Simulation summary

r2SCAN+rVV10 with independent particles and HSE06's gap predicts that NaCl-type sodium bromide (based on the r²SCAN-rVV10 crystal structure) has an electronic permittivity of 2.86. In experiments on it, the electronic permittivity is 2.6 (NaCl structure, 290 K).
r2SCAN+D4 predicts that orthorhombic ZnY<sub>2</sub>BaO<sub>5</sub> (Pnma) has a volume of 13.7 Å³ per atom. Experimentally, it has a volume of 13.81 Å³/atom (diffraction).
PBE+D3 gives orthorhombic manganese niobate (Pbcn) (remark: D3 may have made this false; of the electrons alone, at long wavelengths) a refractive index of 2.68 and a birefringence of 0.162.
GGA-PBE gives NaCl-type strontium selenide a TO phonon at Γ of 127 cm⁻¹. Measurements on it find a zone-centre TO phonon of 141 cm⁻¹.
r2SCAN0 predicts that α-ThSi2-type LaSi2 (I41/amd) has a formation energy of -0.73 eV per atom. Measurements on it find a formation enthalpy of -44.4 kcal/mol, or -0.642 eV/atom (298 K).
G₀W₀@r2SCAN predicts that orthorhombic In<sub>2</sub>La<sub>2</sub>BaS<sub>7</sub> (Pbam) (using the r²SCAN-relaxed structure) has a theoretical least direct gap of 2.60 eV.
HSE predicts that B2 RuHf has a volume of 16.7 Å³ per atom. Experimentally, RuHf (Pm-3m) has a volume of 16.77 Å³/atom (diffraction).
r²SCAN predicts that rocksalt silver chloride has a formation energy of -0.62 eV per atom. Measurements on it find a formation enthalpy of -30.11 kcal/mol (298 K).